* α-Sn (Fd-3m, cubic), under 6 GPa: r²SCAN cell volume per atom 31.8 Å3/atom; vs expt.: Sn (Fd-3m) at ambient pressure: volume = 34.19 Å³/atom (diffraction)
* cubic BaZrO3 (Pm-3m): GLLB-SC computed band gap 6.12 eV; vs expt.: band gap = 5.3 eV (cubic perovskite)
* Li2BiNbSe6 (P4/m, tetragonal): DFT-LDA mean density of states in a window of roughly ±0.2 eV centred on EF 0.360 states/eV per atom
* MnFe2Ni9 (P4/mmm), +0.5% biaxial strain in the (001) plane: GGA-PBEsol net magnetic moment μ 1.19 μB per atom
* PbSe, nanosheet, in-plane uniaxial ε = -0.5%, ⊥ shortest lattice translation: GFN1-xTB (tight binding) minimum optical phonon frequency ω_min at the Γ point (imaginary modes negative) 42.62 cm-1
* PbSi4CGe4 (Cm): GGA-PBEsol heat of formation 0.27 eV per atom
* ordered CoGe0.25Si0.75 (R3, rhombohedral), +1% biaxial strain parallel to (0001): GFN1-xTB (tight binding) cell volume per atom 11.7 Å3/atom
* alpha-GeTe, uniaxial strain ε = +1.5% along [11-20]: GGA-PBE minimum optical phonon frequency ω_min at the Γ point (imaginary modes negative) 75.29 cm-1
* Sr2HfTiO6 (P4/mmm, tetragonal): GGA-PBEsol (remark: doubtful: the cells may differ in a second way, such as a distortion that only some of them made, so their differences needn't come from the stated change) cell volume per atom 12.8 Å3/atom
* InY3Al2N6 (P3m1, trigonal): SevenNet-0 (machine-learned potential) cell volume per atom 15.7 Å3/atom
* CdZnHg2Te4 (P-42m, tetragonal), uniaxial [001] strain of +3%, laterally clamped: Stillinger-Weber (force field) minimum optical phonon frequency ω_min at the Γ point (imaginary modes negative) 55.84 cm-1
* Co10Pt5Ni (Pm, monoclinic): EAM (force field) cell volume per atom 12.0 Å3/atom